{"compound": "(110)-oriented SnNi4Zr surface", "space_group": "#216", "system": "spin-restricted", "method": "GGA-PBEsol", "vacuum work function [eV]": 4.35}
{"compound": "(10-11)-oriented Ti6O2N surface", "space_group": "#162", "method": "r2SCAN meta-GGA", "surface energy γ [J/m²]": 2.17}
{"compound": "V7NbZn16Bi8O48", "space_group": "#1", "method": "HSE06 hybrid DFT", "calculated band-gap energy (incl. SOC) [eV]": 3.99}
{"compound": "ZnNi3C", "space_group": "#221", "method": "r2SCAN meta-GGA", "volume per atom [Å^3/atom]": 10.4}
{"compound": "ReLi2Br6", "space_group": "#148", "method": "r2SCAN+rVV10", "volume per atom [Å^3/atom]": 25.3}
{"compound": "Bi2MnEr3Ho3", "space_group": "#189", "method": "r2SCAN meta-GGA", "ΔEf [eV per atom]": -0.55}
{"compound": "(221)-oriented Be2CuRh surface", "space_group": "#123", "method": "r2SCAN meta-GGA", "surface energy γ [J/m²]": 2.36}
{"compound": "Ni3Co8", "space_group": "#12", "system": "point defect H_i", "method": "r2SCAN meta-GGA", "Eb of one added H atom [eV]": -0.25, "lattice volume expansion due to a single hydrogen interstitial [Å³]": 2.1, "change in total cell magnetisation on addition of one hydrogen atom [Bohr magnetons]": -0.32, "net magnetic moment reduction caused by one added H atom [Bohr magnetons]": 0.32}
{"compound": "AlHf3N", "space_group": "#63", "system": "face: (0 1 0), rich: Al", "method": "r2SCAN meta-GGA", "surface energy of the most stable (010) termination in the Al-rich limit [J/m²]": 2.11}
{"compound": "SrPtGa", "space_group": "Pnma", "method": "r2SCAN meta-GGA", "ΔEf [eV per atom]": -0.87}
{"compound": "C2H4O2SeS", "space_group": "Pc", "method": "r2SCAN+rVV10", "modulus of rigidity (G) [GPa]": 9, "Young's modulus [GPa]": 22}
{"compound": "Hf8Si(CN2)15N2", "space_group": "P1", "method": "r2SCANh", "volume per atom [Å^3/atom]": 16.4}
{"compound": "(001)-oriented PdNiGe surface", "space_group": "#62", "system": "spin-restricted", "method": "r2SCAN meta-GGA", "vacuum work function [eV]": 4.53}
{"compound": "Zn16PdDy2", "space_group": "#160", "method": "r2SCAN meta-GGA", "mass density [g/cc]": 8.38, "decomposition energy (negative if stable) [meV per atom]": 0, "Fermi-level density of states [per eV per atom]": 0.33}
{"compound": "BaGa2Se4", "space_group": "Cccm", "method": "r2SCAN+rVV10", "magnetic moment [μB/atom]": 0.00}
{"compound": "Sr4CaO5", "space_group": "I4/m", "system": "neutral Ca vacancy", "method": "r2SCAN meta-GGA", "vacancy-induced change in total magnetic moment [Bohr magnetons]": 1.78}
{"compound": "beta-platinic oxide", "space_group": "#58", "method": "HSE06 hybrid DFT", "calculated direct band gap [eV]": 2.19}
{"compound": "NiNb2As", "space_group": "#11", "method": "r2SCAN meta-GGA", "B0 [GPa]": 206}
{"compound": "CaSbS2Br", "space_group": "#62", "method": "HSE06 hybrid DFT", "calculated direct band gap [eV]": 2.41}
{"compound": "LaAgSi2", "space_group": "Cmcm", "method": "r2SCAN meta-GGA", "mean energy for a set of vacant lattice sites [eV]": 1.25}
{"compound": "Ca11Al14O32", "space_group": "C2", "system": "(31-2) surface", "method": "r2SCAN meta-GGA", "remark": "may be polar", "surface energy γ [J/m²]": 1.31}
{"compound": "Au15Ag20Zr", "space_group": "#25", "system": "dilute limit of Zr doping", "method": "r2SCAN meta-GGA", "remark": "with the Zr on Ag", "enthalpy of solution of the dopant [eV]": -0.76, "enthalpy of solution of the dopant at saturation [eV]": 1.11, "dopant relaxation volume [Å³]": 4.8, "Eb (solute–vacancy) [eV]": 0.13}
{"compound": "FeCu16Ca15O32", "space_group": "#139", "method": "r2SCAN+U", "mass density [g/cc]": 4.90, "decomposition energy (negative if stable) [meV per atom]": 43}
{"compound": "SnNb2SiP6O24", "space_group": "#146", "method": "r2SCANh", "calculated band-gap energy [eV]": 4.68}
{"compound": "monoclinic strontium zinc tungstate", "observed": "volume = 12.52 Å³/atom (diffraction)", "method": "r2SCAN+rVV10", "volume per atom [Å^3/atom]": 12.4}
{"compound": "Hf2CuGe2", "space_group": "C2/m", "system": "(001) surface", "method": "r2SCAN meta-GGA", "vacuum work function [eV]": 4.78}
{"compound": "FeNbGe", "space_group": "#189", "method": "r2SCAN meta-GGA", "B0 [GPa]": 173}
{"compound": "Zn3Mo3N", "space_group": "#227", "system": "point defect Al_i", "method": "r2SCAN meta-GGA", "remark": "with one Zn atom pushed out of its site, with the framework broken", "Eb of one added Al atom [eV]": -3.79}
{"compound": "AlScB3", "space_group": "#63", "method": "r2SCAN meta-GGA", "magnetic moment [μB/atom]": 0.00}
{"compound": "barium tetragermanate", "space_group": "#5", "observed": "BaGe4O9 (hexagonal): density = 5.09 g/cm³", "method": "r2SCAN meta-GGA", "mass density [g/cc]": 5.20, "crystal binding energy relative to isolated atoms [eV per atom]": 5.15}
{"compound": "Mo8RuZr7O32", "space_group": "#121", "method": "r2SCAN+U", "modulus of rigidity (G) [GPa]": 146, "Young's modulus [GPa]": 372}
{"compound": "Ga3O3(AsO4)", "space_group": "R3m", "system": "(10-11) surface", "method": "r2SCAN meta-GGA", "remark": "may be polar", "surface energy γ [J/m²]": 1.39}